DFT results

| crystal | symmetry | system | observed | method | remark | result |
|---|---|---|---|---|---|---|
| Rb₃Sc₂AlSb₃H₃ | R3, #146 | - | - | r2SCAN | doubtful | CBM effective mass 1.22 m_0 |
| Ga₂AlN₃ | C222₁, #20 | - | - | r2SCAN | - | volume 11.0 Å³/atom |
| AgZn₂AlSe₂S₂ | Fmm2, #42 | - | - | PBEsol | - | bulk modulus K 70 GPa |
| ordered Ta₀.₂Nb₀.₈ | I4/mmm, #139 | - | - | HSE06 | - | calculated E_gap 0.00 eV |
| Hg₄ZnSe₂Te₃ | R3m, #160 | - | - | GAM | without LO-TO splitting | highest-frequency Γ mode without LO–TO splitting 157 cm-1 |
| Na₃AuS₂ | R3̄c, #167 | - | volume 23.31 Å³/atom (diffraction) | PBEsol | - | volume 23.1 Å³/atom |
| Mg₂AgGaSe₄ | I4̄2m, #121 | +3.38% shear strain between [100] and [001] | - | SevenNet-0+D3(BJ) (machine-learned potential) | - | E_strain 1.823 meV atom⁻¹; tangential stress 0.682 GPa |
| BaBiO₂I | I4mm, #107 | - | - | DD-r2SCANH | - | calculated E_gap 3.51 eV |
| Rb2LiAlH6 | P-3m1 | - | - | r2SCAN | - | a 5.873 Å; c-axis length 4.870 Å; density 2.408 g/cm3; mean NN distance 2.020 Å; average distance from Rb to its 18 nearest neighbors 3.234 Å |
| alpha-anhydrous magnesium chloride | - | +5.4% shear strain between [1-100] and [11-20] | - | r2SCAN+D3(BJ) | - | lowest ω_opt(Γ) (< 0 if imaginary) 155.8 cm-1 |
| NaScBi2O6 | R3 | - | - | r2SCAN | - | a 5.604 Å; c-axis length 15.48 Å; density 6.885 g/cm3; mean NN distance 2.134 Å; minimum first-shell distance around Bi 2.091 Å; longest center-to-vertex distance in the Bi coordination polyhedron 2.416 Å |
| HfAg₂ | P4/nmm, #129 | - | - | r2SCAN | without LO-TO splitting | highest-frequency Γ mode without LO–TO splitting 166 cm-1 |